HLE17 predicts that triclinic TiBr₂Cl (P1, No. 1) has a magnetic moment per atom of 0.25 Bohr magnetons per atom.
r2SCAN meta-GGA gives orthorhombic CdMg₃S₃Se (Pmm2, No. 25) a lowest zone-center optical phonon frequency (negative if imaginary) of 57.86 cm⁻¹, an average ε∞ of 4.256 and a directionally averaged long-wavelength refractive index of 2.063.
DFT (PBEsol) predicts that rhombohedral strontium thorium chloride (SrThCl₆) (R3̄, No. 148) (remark: without LO-TO splitting) has a highest phonon wavenumber at q = 0 (without LO–TO splitting) of 302 cm⁻¹.
r2SCAN meta-GGA predicts that tetragonal intermetallic AuAgIn₄ (P4/mmm, No. 123) has a N(E) within ~0.4 eV of EF of 0.322 states/eV per atom.
DFT (PBEsol) predicts that monoclinic magnesium pyrovanadate (Mg₂V₂O₇) (C2/m, No. 12) has a lowest zone-center optical phonon frequency (negative if imaginary) of 74.97 cm⁻¹, an average ε∞ of 4.415 and a directionally averaged long-wavelength refractive index of 2.101.
r2SCAN meta-GGA gives tetragonal intermetallic WNi₃ (I4/mmm, No. 139) a formation enthalpy of -0.04 eV atom⁻¹.
HSE12 gives Zr6AgIn (Pm-3) a N(E) within ~0.2 eV of EF of 0.588 states/eV per atom, a VRH shear modulus G of 61.40 GPa, a Hill-averaged Young's modulus of 151.9 GPa, an elastic tensor component C11 of 203.9 GPa, an elastic tensor component C12 of 42.46 GPa and an elastic tensor component C44 of 51.07 GPa.
r2SCAN meta-GGA predicts that rhombohedral silver gold selenide (Ag₃AuSe₂) (R3̄c, No. 167) has a calculated lowest direct band-gap energy E_dir of 0.897 eV. As measured, Ag3AuSe2 (I4132) has a band gap of 0.9 eV (powder, diffuse reflectance).
DFT (PBEsol) predicts that GaAl3N2Sb2 (Cmm2) has a N(E) within ~0.2 eV of EF of 0.233 states/eV per atom.
DFT (PBEsol) gives Mg2Hg2SSe3 (P3m1) (-1% biaxial strain in the (10-10) plane) (remark: doubtful: the gap is so narrow that the bands may be crossed or inverted) a calculated lowest direct band-gap energy E_dir of 0.060 eV.
AM05 predicts that cubic cesium arsenide (Cs₃As) (Fm3̄m, No. 225) has an atomic volume of 42.4 Å³/atom. As measured, Cs3As (P63cm) has a volume of 46.77 Å³/atom (293 K, diffraction).
r2SCAN meta-GGA gives full-Heusler MnCo₂Sb a formation enthalpy of -0.19 eV atom⁻¹.
r²SCAN0 gives trigonal barium calcium telluride (Ba₂CaTe₃) (P3̄m1, No. 164) a calculated energy gap of 3.13 eV.
WC predicts that tetragonal intermetallic Ti₃MoRh₂ (P4/mmm, No. 123) (remark: doubtful: it includes the strain energy of another functional's geometry) has a formation enthalpy of -0.63 eV atom⁻¹.
SevenNet-l3i5 (machine-learned potential) predicts that rhombohedral intermetallic PtNi (R3̄m, No. 166) ((112̄0) biaxial strain, ε = +1%) has an atomic volume of 13.6 Å³/atom.
HSE06 hybrid DFT predicts that BaZn (P4/mmm) (remark: doubtful: it includes the strain energy of another functional's geometry) has an energy per atom referenced to the CsCl-type structure of 0.14 meV per atom.